Simulation summary

Within the study of a defect (r²SCAN, against HSE06's band edges), K(Pb) in TiZrPb2O6 (I4mm) is found to have a formation energy of the defect with the Fermi level at mid-gap, under growth conditions that favour it of -0.40 eV.
Within DFT-r2SCAN, Th3P4-type La3Se4 is found to have a mass density of 6.45 g/cm3, a cohesive energy (E_coh) of 5.44 eV per atom and a N(EF) of 0.971 per eV per atom.
Within r²SCAN+rVV10, Ba6IrO2 (C2/c) is found to have a mass density of 4.54 g/cm3, an energy above the convex hull of competing phases of 83 meV atom⁻¹, a cohesive energy (E_coh) of 4.24 eV per atom and a N(EF) of 0.46 per eV per atom.
Within DFT-HSE06, AlLuO3 (Pnma) is found to have an enthalpy of formation of -3.43 eV per atom.
Rh(i) in AgPS (Pnma) was studied in r²SCAN, against HSE06's band edges, where its defect donor level below the conduction band edge equals 0.74 eV, its acceptor transition level relative to the valence band maximum equals 0.67 eV and its depth of the defect's deepest level from the nearer band edge equals 0.22 eV.
Within DFT-r2SCAN, Rh2Ti (Pnma) is found to have a bulk modulus of 231 GPa.
Within DFT-r2SCAN, Ru8Al7MnO32 (P-1) is found to have an atomic volume of 9.8 Å3/atom.
the SnNiMg4(011) surface (Immm) (no spin) was studied in DFT-r2SCAN, where its work function Φ equals 3.76 eV.
NbTi4C4 (C2/m) was studied in DFT-r2SCAN, where its atomic volume equals 11.6 Å3/atom.
the In2SbSe(110) surface (P4/mmm) was studied in r²SCAN+rVV10, where its work function Φ equals 4.42 eV.
Within the study of a defect (r²SCAN+rVV10, along one configuration coordinate), Zr(V) in V2O5 (C2/m) is found to have a full width at half maximum of the defect emission at 300 K of 0.65 eV and a Huang-Rhys factor of the defect of 13.5.
The (111) surface of Cs2AgBiCl6 double perovskite (Fm-3m) was studied in r²SCAN+rVV10, where its ionisation energy equals 5.47 eV. When Cs2AgBiCl6 (Fm-3m) is measured, the ionisation energy is 6 eV (film, UPS).